First-principles data

Li2PdS2 (Cmc21) was studied in vdW-DF-C09, where its ΔE_f equals -1.10 eV/atom.
Hf5C4O (R-3m, no. 166) was studied in optB86b-vdW (remark: doubtful: it includes the strain energy of another functional's geometry), where its ΔE_f equals -1.43 eV/atom.
α-Bi2SeO5 was studied in r2SCANh, where its calculated E_gap equals 4.05 eV.
Within HSE06, CdCrRh2 (P4/mmm, no. 123) is found to have a minimum optical phonon frequency ω_min at the Γ point (imaginary modes negative) of 104.1 cm^-1.
Within PBEsol, Nb3Co2Cu2 (I4/mmm) (at 3 GPa) is found to have a volume per atom of 13.6 Å³ per atom.
Within LAK, Hf2Mn (I4/mmm, no. 139) is found to have an average DOS within approximately ±0.2 eV of the Fermi level of 1.107 states/eV per atom and a mean Fermi velocity ⟨v_F⟩ of 2.461 10⁵ m/s.
When SiO2 (P3121) is measured, the volume is 12.56 Å³/atom (diffraction). Within PET-MAD-S 1.6 (machine-learned potential), beta-cristobalite SiO2 (I-42d) is found to have a volume per atom of 14.9 Å³ per atom.
L10 AuCu (ε_biax = -4.5% in the (100) plane, all other strains zero) was studied in rev-vdW-DF2, where its average DOS within approximately ±0.2 eV of the Fermi level equals 0.274 states/eV per atom, its mean Fermi velocity ⟨v_F⟩ equals 11.43 10⁵ m/s, its E_strain equals 71.30 meV/atom and its average in-plane stress (tensile positive) equals -18.82 GPa.
BeZn3SSe3 (Cm, no. 8) was studied in PBEsol, where its volume per atom equals 20.2 Å³ per atom.
Cd2SO4 (P2/c, no. 13) was studied in r2SCAN+D3(BJ), where its m_e* equals 0.37 mₑ.
Zn2InSb2 (I4/mmm, no. 139) (+2.4% (110) biaxial strain) was studied in r2SCAN, where its strain component in the direction normal to (110) equals -2.815 %.
CaMgHg2Zn3S7 (Cm, no. 8) (under an applied pressure of 1.5 GPa) was studied in HSE06, where its volume per atom equals 22.8 Å³ per atom.
CoAuPd4Sn6 (P-3m1, no. 164) was studied in LDA, where its average DOS within approximately ±0.4 eV of the Fermi level equals 0.493 states/eV per atom.
Ti3MoNi4 (R-3m, no. 166) was studied in r2SCAN, where its ΔE_f equals -0.24 eV/atom.
Within r2SCAN, ordered CdSe0.125S0.375Te0.5 (C2, no. 5) is found to have a Cd-site bond length averaged over the 4 nearest neighbours of 2.710 Å.
Ta5Sn (Cmmm, no. 65) was studied in SCAN, where its average DOS within approximately ±0.2 eV of the Fermi level equals 0.687 states/eV per atom.
Within HSE06, Fe5Co2Pt (R3m, no. 160) is found to have a volume per atom of 12.7 Å³ per atom.
Within PBEsol, MgSn3C4N8 (R-3m, no. 166) is found to have a bulk elastic modulus of 71 GPa.
As measured, ZrO2 (monoclinic, P21/c) has a smallest direct gap of 5.3 eV (electron energy loss spectroscopy). Within PBEsol, zirconium dioxide (Pbcn, no. 60) is found to have a calculated E_g (direct) of 4.320 eV.
Within PET-OMat-S (machine-learned potential), Mg2ScCd (I4/mmm, no. 139) is found to have a volume per atom of 22.1 Å³ per atom.
Ti3Zn5 (Pmmm, no. 47) was studied in PBEsol, where its average DOS within approximately ±0.2 eV of the Fermi level equals 0.846 states/eV per atom, its spin polarization ratio near the Fermi energy equals -6.98 % and its largest on-site spin moment equals 0.180 μ_B.
SnSi5 (P2/c, no. 13) was studied in optB88-vdW, where its hole eff. mass (directional harmonic avg.) equals 0.190 mₑ.
Within MACE-MPA-0 (machine-learned potential), Ti2PtNiGe2 (R3m, no. 160) is found to have a ΔE_f of -0.72 eV/atom.
Within EV93, AsH4Br (P4/nmm, no. 129) is found to have a m_e* of 0.70 mₑ.